Simulation summary

r2SCAN gives Au3AgZn4 (R-3m) (at 20 GPa) (remark: without LO-TO splitting) a top zone-centre optical mode of 205 cm^-1.

HSE06 gives monoclinic BiSO3F (P2_1/m, No. 11) (remark: without LO-TO splitting) a top zone-centre optical mode of 999 cm^-1.

r2SCAN+D3(BJ)-ATM gives rhombohedral NaGeCl3 (R3c, No. 161) (+1.5% (0001) biaxial strain) (remark: without LO-TO splitting) a top zone-centre optical mode of 301 cm^-1.

PET-OMat-S (machine-learned potential) predicts that monoclinic NbAs2 (C2/m, No. 12) (remark: without LO-TO splitting) has a top zone-centre optical mode of 264 cm^-1. In experiments on NbAs2 (C2/m), the highest zone-centre phonon is 300 cm⁻¹ (monoclinic, single crystal, 10 K, polarized Raman scattering).

HSE06 gives TiNbRu2 (P4/mmm) (+2.4% shear strain between [100] and [001]) (remark: without LO-TO splitting) a top zone-centre optical mode of 267 cm^-1.

optPBE-vdW predicts that cubic CeO2 (+1% (111) biaxial strain) (remark: without LO-TO splitting) has a top zone-centre optical mode of 414 cm^-1. When unstrained CeO2 (cubic fluorite, Fm-3m) is measured, the highest zone-centre phonon is 464 cm⁻¹ (ceramic, 300 K, Raman scattering).

SG4 predicts that B19 NbPt (strained +1.8% in shear between [010] and [001]) (remark: without LO-TO splitting) has a top zone-centre optical mode of 217 cm^-1.

HSE06 predicts that cubic Rb2CaMgF6 (Fm-3m, No. 225) (under 3 GPa pressure) (remark: without LO-TO splitting) has a top zone-centre optical mode of 499 cm^-1.

r2SCAN predicts that NiAu2AgIn (P3m1) (remark: without LO-TO splitting) has a top zone-centre optical mode of 194 cm^-1.

r2SCAN+D3(BJ) gives TaN2F4 (P-1) (on the lattice of VN2F4) (remark: without LO-TO splitting) a top zone-centre optical mode of 2424 cm^-1.

PET-OMat-S (machine-learned potential) gives rhombohedral Pb5S4Te (R-3m, No. 166) (+2% (11-20) biaxial strain) (remark: without LO-TO splitting) a top zone-centre optical mode of 219 cm^-1.

HISS predicts that tetragonal YPt2Zn (P4/mmm, No. 123) (remark: without LO-TO splitting) has a top zone-centre optical mode of 213 cm^-1.

PBEsol predicts that tetragonal LiKSO4 (I-4, No. 82) (remark: without LO-TO splitting) has a top zone-centre optical mode of 1102 cm^-1.

HSEsol predicts that Rb2Cu2HfS4 (C222) (+3% uniaxial strain along [001], other dimensions held) (remark: without LO-TO splitting) has a top zone-centre optical mode of 394 cm^-1.

r2SCAN+D3(BJ) gives SrOCl (C2/m) (on the lattice of CaOCl) (remark: without LO-TO splitting) a top zone-centre optical mode of 912 cm^-1.

PBEsol predicts that V6TaMo (P4/mmm) (remark: without LO-TO splitting) has a top zone-centre optical mode of 272 cm^-1.

PET-MAD-S 1.6 (machine-learned potential) predicts that OsRuAs4 (P2/m) (remark: without LO-TO splitting) has a top zone-centre optical mode of 312 cm^-1.

PBEsol predicts that Ti3Mo2Si2C7 (R3m) (-2.25% biaxial strain in the (0001) plane, other dimensions held) (remark: without LO-TO splitting) has a top zone-centre optical mode of 840 cm^-1.

r2SCAN gives monoclinic CoInSi (P2_1/m, No. 11) (remark: without LO-TO splitting) a top zone-centre optical mode of 402 cm^-1.

r2SCAN gives VGe2 (P6222) (remark: without LO-TO splitting) a top zone-centre optical mode of 283 cm^-1.

rVV10 gives NaInP2Se3S3 (P1) (remark: without LO-TO splitting) a top zone-centre optical mode of 521 cm^-1.

r2SCAN predicts that tetragonal Sc3LiAl2 (P4/mmm, No. 123) (remark: without LO-TO splitting) has a top zone-centre optical mode of 343 cm^-1.

PBEsol predicts that rhombohedral Y2PdTe (R-3m, No. 166) (remark: without LO-TO splitting) has a top zone-centre optical mode of 161 cm^-1.

PBEsol gives monoclinic Ca2HfTiSb4 (P2/m, No. 10) (remark: without LO-TO splitting) a top zone-centre optical mode of 213 cm^-1.

PET-OMat-S (machine-learned potential) predicts that cubic ScZrRuPt (F-43m, No. 216) (+2% biaxial strain in (001), no Poisson relaxation) (remark: without LO-TO splitting) has a top zone-centre optical mode of 227 cm^-1.

MACE-MPA-0 (machine-learned potential) predicts that rhombohedral LaPd2Ga (R-3m, No. 166) (remark: without LO-TO splitting) has a top zone-centre optical mode of 188 cm^-1.

PET-MAD-S 1.6+D3(BJ) (machine-learned potential) gives rhombohedral Te2Se (R3m, No. 160) (under 0.5 GPa pressure) (remark: without LO-TO splitting) a top zone-centre optical mode of 222 cm^-1.

HSE06 gives tetragonal ZrGaAl2 (I4/mmm, No. 139) (remark: without LO-TO splitting) a top zone-centre optical mode of 300 cm^-1.

HSE06 predicts that monoclinic In2BNP2 (Cm, No. 8) (-2.25% axial strain in the [001] direction) (remark: without LO-TO splitting) has a top zone-centre optical mode of 952 cm^-1.

PBEsol predicts that tetragonal V2MoAu (P4/mmm, No. 123) (remark: without LO-TO splitting) has a top zone-centre optical mode of 281 cm^-1.

HSE06 predicts that tetragonal Ti3Fe2Zn (P4/mmm, No. 123) (under 5 GPa pressure) (remark: without LO-TO splitting) has a top zone-centre optical mode of 381 cm^-1.

r2SCAN predicts that AlPS4 (I-4) (+0.5% biaxial strain in the (001) plane) (remark: without LO-TO splitting) has a top zone-centre optical mode of 546 cm^-1.